| crystal | symmetry | system | method | remark | result | measured |
|---|---|---|---|---|---|---|
| Pb3SnMgTe5 | R3m | -1% uniaxial strain along [11-20] | vdW-DF2 | - | electron effective mass m* 0.15 m0 | - |
| Fe$_{9}$PdPt$_{2}$ | P4/mmm | -1% [001] uniaxial strain | PBEsol+DMFT | - | computed band gap E$_{g}$ 0.0 eV | - |
| AlBN$_{4}$Sc$_{2}$ | Pm | using the Ga$_{2}$AlBN$_{4}$ cell parameters | DFT-r2SCAN | - | harmonic mean of the directional hole effective masses 0.915 m0 | - |
| Ni3In2Te2 | C2/m | +1.5% biaxial strain in the (100) plane | DFT (LDA) | - | computed band gap E$_{g}$ 0.0 eV | - |
| TiMo4 | C2/m | - | MACE-MPA-0 (machine-learned potential) | - | cell volume per atom 16 Å³/atom | - |
| AsO$_{6}$PbSb | P312 | - | SCAN | - | computed band gap E$_{g}$ 2.6 eV | - |
| LaAuCdAs2 | P3m1 | - | PET-OMAD-S (machine-learned potential) | without LO-TO splitting | maximum zone-center phonon frequency (no LO-TO splitting) 177 1/cm | - |
| FePO$_{4}$ (ferric phosphate) | I4$_{1}$/a | under an applied pressure of 6 GPa | HISS | - | largest local spin magnetic moment μ$_{spin}$ 4.295 μ_B | FePO4 (Pnma): ordered moment 4.15 μB (for Fe, at 2 K, by neutron diffraction, on a powder) |